Calculations on NbS (space group P4/nmm) with r2SCAN+rVV10 yield a volume of 15.8 Å³/atom. When NbS (P-6m2) is measured, the volume is 15.55 Å³/atom (diffraction).